How well do first-principles methods describe nickelblödite (Na2Ni(SO4)2·4H2O)?

Density
- experiment: 2.43 g/cm³ (nickelblödite)
- calculated, r2SCAN+U: 2.53 g/cm³

Volume
- experiment: 9.82 Å³/atom (294 K, diffraction)
- calculated, r2SCAN+U: 9.68 Å³/atom